We ran Stillinger-Weber (force field) on CdZn4Se4Te (R3m) (at 1.5 GPa) (remark: without LO-TO splitting) and found that its highest-frequency Γ mode without LO–TO splitting is 333 cm-1.
When SrZrPd2 (P4/mmm, No. 123) ((001)-plane biaxial strain: -1%) is calculated with rev-vdW-DF2 (remark: without LO-TO splitting), the highest-frequency Γ mode without LO–TO splitting is 179 cm-1.
We ran rVV10 on Sb2Se (P4/nmm, No. 129) (remark: without LO-TO splitting) and found that its highest-frequency Γ mode without LO–TO splitting is 142 cm-1.
We ran HISS on GeS2 (P3121) (-0.75% biaxial strain in the (0001) plane) (remark: without LO-TO splitting) and found that its highest-frequency Γ mode without LO–TO splitting is 444 cm-1.
We ran r2SCAN on Sr4TeSe3 (R-3m, No. 166) (remark: without LO-TO splitting) and found that its highest-frequency Γ mode without LO–TO splitting is 186 cm-1.
When MgPt2Zn2Ga2 (R-3m, No. 166) is calculated with PBEsol (remark: without LO-TO splitting), the highest-frequency Γ mode without LO–TO splitting is 282 cm-1.
As measured, CdS (F-43m) has a highest zone-centre phonon of 246 cm⁻¹ (film, 4.1 nm, 100 K, in situ resonant Raman). When CdS (P42/mnm) (-3.6% uniaxial strain along [110], other dimensions held) is calculated with r2SCAN (remark: without LO-TO splitting), the highest-frequency Γ mode without LO–TO splitting is 326 cm-1.
We ran r2SCAN on Ti3Ru2CoAl3 (P-62m, No. 189) (remark: without LO-TO splitting) and found that its highest-frequency Γ mode without LO–TO splitting is 360 cm-1.
When MnPd5 (P-62m) is calculated with r2SCAN (remark: not the ground state; without LO-TO splitting), the highest-frequency Γ mode without LO–TO splitting is 214 cm-1.
We ran GFN1-xTB (tight binding) on Si4GeSn3 (Pmm2) (remark: without LO-TO splitting) and found that its highest-frequency Γ mode without LO–TO splitting is 475 cm-1.
We ran LDA on Y2ZnGeO6 (R3, No. 146) (remark: without LO-TO splitting) and found that its highest-frequency Γ mode without LO–TO splitting is 681 cm-1.
We ran HSEsol on Ti3Zn2Sn (P4/mmm, No. 123) (remark: without LO-TO splitting) and found that its highest-frequency Γ mode without LO–TO splitting is 239 cm-1.
We ran SevenNet-l3i5 (machine-learned potential) on HgInI (F-43m, No. 216) (remark: without LO-TO splitting) and found that its highest-frequency Γ mode without LO–TO splitting is 26 cm-1.
When MnAu2 (Immm) (on the lattice of MnPt2) is calculated with PBEsol (remark: without LO-TO splitting), the highest-frequency Γ mode without LO–TO splitting is 250 cm-1.
We ran HSE06 on BaPdCdGa (R3m) (remark: without LO-TO splitting) and found that its highest-frequency Γ mode without LO–TO splitting is 160 cm-1.
We ran r2SCAN on MgAlGaSnAs4 (I-4, No. 82) (remark: without LO-TO splitting) and found that its highest-frequency Γ mode without LO–TO splitting is 335 cm-1.
We ran HSE06 on RbIF2 (P63/mmc, No. 194) (remark: without LO-TO splitting) and found that its highest-frequency Γ mode without LO–TO splitting is 474 cm-1.
We ran PET-MAD-S 1.6 (machine-learned potential) on SnGe12Si3 (P3m1) (+3% biaxial strain in the (0001) plane, other dimensions held) (remark: without LO-TO splitting) and found that its highest-frequency Γ mode without LO–TO splitting is 382 cm-1.
When ZrMo2SiC4 (P3m1, No. 156) is calculated with r2SCAN (remark: without LO-TO splitting), the highest-frequency Γ mode without LO–TO splitting is 765 cm-1.
When LaFBr2 (P63/mmc, No. 194) (lattice parameters set to LaFI2 values) is calculated with r2SCAN+D3(BJ) (remark: without LO-TO splitting), the highest-frequency Γ mode without LO–TO splitting is 274 cm-1.
When Cd5Se3Te2 (Imm2, No. 44) (+1.6% (010) biaxial strain, out-of-plane dimension fixed) is calculated with PET-OMAD-S+D3(BJ) (machine-learned potential) (remark: without LO-TO splitting), the highest-frequency Γ mode without LO–TO splitting is 188 cm-1.
When RuIr3O8 (R-3, No. 148) is calculated with PBEsol (remark: without LO-TO splitting), the highest-frequency Γ mode without LO–TO splitting is 692 cm-1.
When CuHg2GaTe3S (Cm, No. 8) (+3.6% (001) biaxial strain, out-of-plane dimension fixed) is calculated with r2SCAN (remark: without LO-TO splitting), the highest-frequency Γ mode without LO–TO splitting is 263 cm-1.
We ran PET-OMat-S (machine-learned potential) on Sn2Mo2CGe3 (Pmm2) (remark: without LO-TO splitting) and found that its highest-frequency Γ mode without LO–TO splitting is 611 cm-1.